Calculated properties

RPBE predicts that cubic YB6 [Pm-3m, No. 221] has a modulus of elasticity in shear (isotropic) of 74.2 GPa, an E_iso of 194 GPa, an effective isotropic Poisson ratio of 0.306, an elastic constant C11 of 440 GPa, an elastic constant C12 of 29.1 GPa and an elastic constant C13 of 29.1 GPa. In experiments on it, the Young's modulus is 383 GPa.

r2SCAN0 predicts that orthorhombic CrC6O6 [Pnma, No. 62] has a calculated band gap Eg of 5.78 eV.

revTPSS predicts that cubic ZrB12 [Fm-3m, No. 225] has a V/N of 7.7 Å3/atom. In the lab, ZrB12 (Fm-3m) shows a volume of 7.82 Å³/atom (293 K, diffraction).

r2SCAN+rVV10, corrected for spin-orbit coupling predicts that α-Mg3Sb2 has an E_form of -0.48 eV per atom. In the lab, it shows a formation enthalpy of -300 kJ/mol (hexagonal, 298 K).

r2SCAN+D4 predicts that hexagonal SrFe12O19 [P63/mmc, No. 194] (remark: the highest of several in any direction; with HSE06's ε∞) has an ωLO(Γ) of 737 cm⁻¹.

LC-ωPBE gives scheelite-type BaWO4 [I41/a, No. 88] (r2SCAN-optimized structure) a calculated band gap Eg of 11.96 eV.

GGA-PBEsol predicts that LaVO4 [P21/c] has a V/N of 13.6 Å3/atom. In experiments on it, the volume is 13.91 Å³/atom (diffraction).

PBE+D3 predicts that sellaite (MgF2) has a high-frequency dielectric constant ε∞ of 2.01. In experiments on it, the electronic permittivity is 1.9 (rutile).

G0W0@r2SCAN predicts that Hg3AsS4Br [P63mc] (on the r2SCAN structure) has a calculated smallest direct gap of 2.99 eV.

BLYP gives Ti3AlC2 MAX phase an E_form of -0.77 eV per atom.

OFR2 gives chalcopyrite CuGaTe2 an E_form of -0.30 eV per atom. In experiments on it, the formation enthalpy is -168.2 kJ/mol.

SCAN gives Ga2Sn2S5 [Pna21] an E_form of -0.66 eV per atom.

DFT-LDA gives orthorhombic perovskite SmScO3 a high-frequency dielectric constant ε∞ of 4.90.

revTPSS predicts that Ca12Al14O33 [I-4] has an E_form of -3.06 eV per atom. In the lab, Ca12Al14O33 (I-43d) shows a formation enthalpy of -4617 kcal/mol (298 K).

r²SCAN predicts that BaNd2ZnO5 [I4/mcm] (remark: of the electrons alone, at long wavelengths) has a RI of 2.11 and an optical anisotropy Δn of 0.0213.

optB86b-vdW predicts that zinc-blende BP [F-43m, No. 216] has a lattice constant a of 4.545 angstrom. When it is measured, a = 4.54 Å (300 K).

r²SCAN predicts that β-MgMoO4 [C2/m, No. 12] has an energy required to separate the solid into free neutral atoms of 5.60 eV per atom.

vdW-DF-cx predicts that Ni2HfGa [Fm-3m] has an E_form of -0.58 eV per atom.

r²SCAN predicts that zinc-blende GaP [F-43m] has a lattice constant a of 5.450 angstrom. Measurements on it find a = 5.451 Å (zincblende, 300 K).

CAM-B3LYP predicts that rock-salt RbBr [Fm-3m, No. 225] (geometry from r2SCAN plus rVV10 nonlocal correlation) has a calculated smallest direct gap of 8.28 eV. Experiment gives it a band gap of 7.4 eV (rocksalt).

rVV10 predicts that UB4 [P4/mbm] has an E_form of -0.52 eV per atom. Experiment gives UB4 (P4/mbm) a formation enthalpy of -245.6 kJ/mol, or -0.50909 eV/atom (298 K).

BEEF-vdW predicts that orthoferrite SmFeO3 [Pnma, No. 62] has an E_form of -2.44 eV per atom. When it is measured, the formation enthalpy is -1355 kJ/mol, or -2.809 eV/atom (298.15 K, solid-state electrochemical cells and DSC).

BLYP gives monoclinic Pb2VO2(SeO3)2Cl [P21, No. 4] a V/N of 17.9 Å3/atom. When it is measured, the volume is 15.75 Å³/atom (293 K, diffraction).

vdW-DF2 gives tetragonal WSi2 [I4/mmm, No. 139] an E_form of 0.11 eV per atom. When it is measured, the formation enthalpy is -22.4 kcal/mol (298 K).